Simulation summary

Formula; Space group; System; experiment; Method; Remark; Result
TiGe3O8; C2/m; -; -; vdW-DF2; -; mean atomic volume 10.8 Å3/atom
TiVO4; Cmmm; +1% biaxial strain in the (001) plane; -; PBE; -; "spin polarisation near the Fermi level 99.45 %; largest single-site spin moment (m_max) 0.963 μB; elastic strain energy 1.948 meV atom⁻¹; mean in-plane stress (negative in compression) 3.321 GPa"
Pb2SeTe; Pm; -1.5% biaxial strain in the (010) plane; -; r2SCAN; -; "cell parameter a 7.671 Å; cell length b 4.539 Å; length of lattice vector c 10.91 Å; theoretical density 8.143 g/cm^3; mean nearest-neighbor separation 3.106 Å; smallest first-neighbour distance of selenium 3.047 Å"
trigonal Al₂NP; P3m1, trigonal; uniaxially strained by -2.4% along [11̄00]; -; PET-OMAD-S (machine-learned potential); -; mean atomic volume 14.8 Å3/atom
hexagonal vanadium manganese aluminum carbide VMnAlC; P6̄m2, hexagonal; -; -; r2SCAN; -; magnetic moment 0.67 Bohr magnetons per atom
rhombohedral Ga₃In₂PSb₄; R3m, rhombohedral; -1% equibiaxial strain in (101̄0); -; PBE; doubtful: the k-mesh, or the interpolation on it, may be too coarse; average DOS within approximately ±0.2 eV of the Fermi level 0.084 states/eV per atom
trigonal zirconium niobium nitride Zr₂NbN₃; P3̄m1, trigonal; -; -; AM05; -; average DOS within approximately ±0.2 eV of the Fermi level 0.364 states/eV per atom
orthorhombic SbSe₄Y; Cmc2₁, orthorhombic; pressurized to 1.5 GPa; -; PET-OMat-S (machine-learned potential); -; mean atomic volume 27.2 Å3/atom
gamma′-Ni3Al; Pm-3m; -; -; PBEsol; -; mean atomic volume 10.9 Å3/atom
B2 TiAu; Pm-3m; -; TiAu (Pmma): ordered moment = 0.15 μB (for Ti, at 2 K, by neutron diffraction, on a polycrystal); HSE06; -; largest single-site spin moment (m_max) 1.143 μB
CoPtPdNi; Cmmm; +1.5% uniaxial strain along [001], other dimensions held; -; WC; -; magnetic moment 0.80 Bohr magnetons per atom
tetragonal scandium manganese tin carbide ScMn₅Sn₂C₂; I4/mmm, tetragonal; -; -; r2SCAN; -; "average DOS within approximately ±0.2 eV of the Fermi level 0.469 states/eV per atom; spin polarisation near the Fermi level -29.50 %; largest single-site spin moment (m_max) 3.553 μB"
monoclinic chromium manganese silicide CrMnSi₂; P2₁, monoclinic; uniaxially strained by +2% along [010]; -; PBE; -; magnetic moment 0.54 Bohr magnetons per atom
alpha-titanium; P6₃/mmc, hexagonal; -1% equibiaxial strain in (0001); unstrained Ti (P63/mmc): volume = 17.64 Å³/atom (diffraction); GFN1-xTB (tight binding); -; mean atomic volume 18.0 Å3/atom
tetragonal bismuth ruthenium aluminum oxide Bi₂RuAlO₆; P4/mmm, tetragonal; fixed Bi₂RuFeO₆ cell; -; r2SCAN; -; average DOS within approximately ±0.2 eV of the Fermi level 0.381 states/eV per atom
trigonal ordered In₀.₅Ga₀.₅P; P3m1, trigonal; -; In0.5Ga0.5P (alloy, F-43m): band gap = 1.9 eV (295 K); r2SCAN; -; calculated band gap E_g 1.03 eV
rhombohedral magnesium bismuth titanium oxide MgBi₂TiO₆; R3̄, rhombohedral; +1.5% equibiaxial strain in (0001); -; PBEsol; -; "cell parameter a 5.720 Å; length of lattice vector c 13.24 Å; theoretical density 7.785 g/cm^3; mean nearest-neighbor separation 2.072 Å; smallest first-neighbour distance of titanium 1.971 Å; first-shell Ti bond distance (max.) 1.971 Å"
SnGe3O8; P2; -; -; optB88-vdW; doubtful; m_h* (harmonic average over directions) 0.671 m_e
orthorhombic cadmium antimonide CdSb₂; Pna2₁, orthorhombic; -; -; PBE; -; mean atomic volume 37.2 Å3/atom
hexagonal CoSb₆Se₂; P6̄2m, hexagonal; fixed CoSb₆Te₂ cell; -; LDA; -; "mean nearest-neighbor separation 2.877 Å; average nearest-neighbor distance at the 9-coordinate Se site 3.298 Å"
monoclinic indium aluminum phosphide In₅AlP₆; Pm, monoclinic; +1% equibiaxial strain in (001); -; PBE; -; m_e* 0.06 m_e
tetragonal strontium zirconium lead oxide Sr₂ZrPbO₆; P4mm, tetragonal; -; -; PBEsol; doubtful; m_h* (harmonic average over directions) 1.775 m_e
S₂SeTeZr₂; -; two-dimensional (2D) nanosheet, fixed Sn₂TeS₂Se cell; -; PBEsol; -; "mean nearest-neighbor separation 2.622 Å; geometric thickness (center to center of the outermost atoms) 3.411 Å; average nearest-neighbor distance at the 6-coordinate Zr site 2.676 Å"
monoclinic ordered WS₀.₅Se₁.₅; C2/m, monoclinic; +2% equibiaxial strain in (100); -; r2SCAN+D3(BJ); -; "elastic strain energy 12.01 meV atom⁻¹; mean in-plane stress (negative in compression) 4.773 GPa"